Calculated properties

Within OFR2, Al5 Ga1 Sn1 (space group P4/mmm) is found to have a density of states N(E) averaged over approximately EF ± 0.2 eV of 0.413 states/eV per atom.
Ta2 V4 W3 (space group P3̄m1) was studied in AM05, where its average volume per atom equals 15 Å3/atom.
ZrNb5 (space group Cmmm) (at 7.5 GPa) was studied in r2SCAN meta-GGA, where its density of states N(E) averaged over approximately EF ± 0.2 eV equals 1.429 states/eV per atom.
Within PET-OMAD-S+D3(BJ) (machine-learned potential), 2H-tungsten disulfide ([0001]–[112̄0] shear strain: +1.2%) is found to have a ΔE vs. the undeformed cell of 0.196 meV atom⁻¹ and a shear stress component of 0.327 GPa.
Within r2SCAN meta-GGA, C1 F1 La1 N2 (space group Cmcm) is found to have a Debye temperature derived from elastic moduli of 411.3 K.
CaLiAs (space group I4/mmm) was studied in PET-OMAD-S (machine-learned potential), where its ΔHf equals -0.9 eV/atom.
Ag1 Au1 Ba2 O4 (space group C2/m) was studied in DFT (PBEsol), where its ρ_calc equals 7.687 g/cc, its average nearest-neighbor distance equals 2.190 Å, its a-axis lattice constant equals 7.577 Å, its lattice parameter b equals 9.664 Å, its length of lattice vector c equals 3.797 Å and its β (conventional cell) equals 90.79 degrees.
Within r2SCAN meta-GGA, Al2 In1 N3 (space group P3̄m1) (under an applied pressure of 6 GPa) is found to have a theoretical lowest direct band-gap energy E_dir of 3.730 eV.
Within DD-r²SCANH+SOC, scheelite zirconium germanate is found to have a theoretical band-gap energy of 6.7 eV.
Ca2 Cd1 S3 (space group Immm) was studied in DFT (PBEsol), where its lowest optical-branch frequency at the BZ center (negative for an imaginary mode) equals -106.3 1/cm.
Within r2SCAN meta-GGA, Al2 In1 N6 Y3 (space group C2/m) (remark: without LO-TO splitting) is found to have an ω_max(Γ) of 687 1/cm.
Cu1 Sc1 Sr1 Te3 (space group Cmcm) (lattice parameters set to BaScCuTe₃ values) was studied in HSE06 hybrid DFT, where its theoretical band-gap energy equals 1.1 eV.
Within OFR2, Ag2 In1 Lu1 (space group I4/mmm) is found to have a theoretical band-gap energy of 0.0 eV.
Within PET-MAD-S 1.6 (machine-learned potential), Al1 B2 Ga1 N4 (space group R3m) (remark: without LO-TO splitting) is found to have an ω_max(Γ) of 1204 1/cm.
Hg4 Se1 Te3 (space group P3m1) (lattice parameters set to Hg₄STe₃ values) was studied in r²SCAN+D3(BJ), where its theoretical band-gap energy equals 0.0 eV.
Within PET-OMAD-S (machine-learned potential), Mg3BeN2O (space group P4/mmm) (remark: without LO-TO splitting) is found to have an ω_max(Γ) of 1259 1/cm.
Within DFT (PBEsol), SiO2 (space group Ibam) is found to have an average volume per atom of 13 Å3/atom. Measurements on SiO2 (P3221) find a volume of 12.55 Å³/atom (diffraction).
Within r2SCAN meta-GGA, Al2CO (space group I-42d) is found to have a hole eff. mass (directional harmonic avg.) of 1.310 m0 and a structural energy difference relative to the P4̄m2 form of 1.27 meV atom⁻¹.
Ge1 Lu2 Mg1 O6 (space group R3) ((0001)-plane biaxial strain: +2.4%) was studied in r2SCAN meta-GGA, where its strain perpendicular to the (0001) plane equals -1.940 %.
Within HSE06 hybrid DFT, Cu4 Er1 In1 (space group F4̄3m) (remark: doubtful: the run may have ended in a false, metastable or unconverged electronic or spin state) is found to have a density of states N(E) averaged over approximately EF ± 0.2 eV of 1.055 states/eV per atom, a spin polarisation in the vicinity of the Fermi level of -84.91 % and a largest atomic spin magnetic moment of 0.664 μ_B.
rhombohedral boron nitride (under an applied pressure of 4.5 GPa) was studied in r²SCAN+rVV10, where its average volume per atom equals 8 Å3/atom. In the lab, BN (F-43m) at ambient pressure shows a volume of 5.91 Å³/atom (diffraction).
Mn1 Ti1 V2 (space group Immm) was studied in PET-OMat-S (machine-learned potential), where its average volume per atom equals 13 Å3/atom.
scheelite calcium tungstate ([110]–[001] shear strain: +2.25%) was studied in HSE06 hybrid DFT, where its theoretical lowest direct band-gap energy E_dir equals 5.827 eV, its ΔE vs. the undeformed cell equals 0.637 meV atom⁻¹ and its shear stress component equals 0.690 GPa.
Within HSE06 hybrid DFT, Pd1 Ta2 (space group Fmmm) is found to have an incompressibility of 212 GPa.